First-principles data

Calculations on GdPd₃As₂ (C2/m, #12) with DFT (r2SCAN) yield a volume of 17.9 Å³/atom.
With r²SCAN+U, we obtain for NiVF₇ (P-1, #2) a volume of 12.1 Å³/atom.
With DFT (r2SCAN), we obtain for BaNi₃O₆ (C2/m, #12) a volume of 13.0 Å³/atom.
Calculations on YBeGa (P-6m2, #187) (spin-restricted) with DFT (r2SCAN) yield a volume of 18.4 Å³/atom.
With DFT (r2SCAN), we obtain for LuFeGa₅ (P4/mmm, #123) (spin-restricted) a volume of 16.5 Å³/atom.
Calculations on CsCoO2 (P-1) with r²SCAN+U yield a volume of 19.0 Å³/atom.
Calculations on ScSI (Pmmn, #59) with DFT-PBE yield a volume of 33.6 Å³/atom.
Calculations on Mn₃FeF₁₀ (P-1, #2) with DFT-PBE yield a volume of 13.7 Å³/atom.
Calculations on AuCl (Cmcm) with r²SCAN+rVV10 yield a volume of 23.8 Å³/atom.
Calculations on KLa₂Zn₃Sn₃ (P-6m2, #187) with DFT (r2SCAN) yield a volume of 28.4 Å³/atom.
Calculations on SrCu₂O₂ (I4₁/amd, #141) with DFT (r2SCAN) yield a volume of 14.6 Å³/atom.
Calculations on MnCrS2 (R3m) with DFT (r2SCAN) yield a volume of 20.8 Å³/atom.
Calculations on AgFeCrS₃ (Cm, #8) with r²SCAN+rVV10 yield a volume of 18.2 Å³/atom.
Calculations on VCrPtGa (F-43m, #216) with DFT (r2SCAN) yield a volume of 14.1 Å³/atom.
With DFT (r2SCAN), we obtain for Sc₂Ti₂Fe₂P₃ (Amm2, #38) a volume of 14.4 Å³/atom.
Calculations on Rb2SiBrF5 (P4/nmm) with r²SCAN+rVV10 yield a volume of 20.5 Å³/atom.
With r²SCAN+rVV10, we obtain for BaBe₂As₂ (I4/mmm, #139) a volume of 19.6 Å³/atom.
With r²SCAN+U, we obtain for calcium ferrate(IV) (CaFeO₃) (P2₁/m, #11) a volume of 10.7 Å³/atom.
Calculations on Rb2MgCl4 (I4/mmm) with r²SCAN+rVV10 yield a volume of 28.2 Å³/atom.
Calculations on LiBiSe₂ (I4₁/amd, #141) with DFT (r2SCAN) yield a volume of 24.5 Å³/atom.
With DFT (r2SCAN), we obtain for MnPd₂Zn (I4/mmm, #139) a volume of 14.4 Å³/atom.
Calculations on alpha-silver(II) fluoride (Pbca, #61) with rev-vdW-DF2 yield a volume of 14.3 Å³/atom. In the lab, it shows a volume of 13.80 Å³/atom (diffraction).
With DFT-PBE, we obtain for Zr₂TaTe₂ (I4/mmm, #139) a volume of 25.3 Å³/atom.
Calculations on Li₂BaSnS₄ (I-42m, #121) with DFT-PBE yield a volume of 24.3 Å³/atom.